Computed values

| Formula | Space group | System | Functional | Result | experimental value |
|---|---|---|---|---|---|
| shandite-type Ni3In2S2 | - | - | DFT (PBE) | a-axis lattice constant 5.433 angstrom; c 13.64 angstrom; theoretical density 6.712 g cm⁻³; average nearest-neighbor distance 2.332 angstrom; d_min(S–first shell) 2.169 angstrom; maximum distance from S to its first-shell neighbors 2.169 angstrom | a = 5.371, c = 13.563 Å (293 K, X-ray diffraction) |
| Cs4SnS4 | No. 215 | (001) plane strained biaxially by +3.6% | mBJ | calculated energy gap 3.41 eV | - |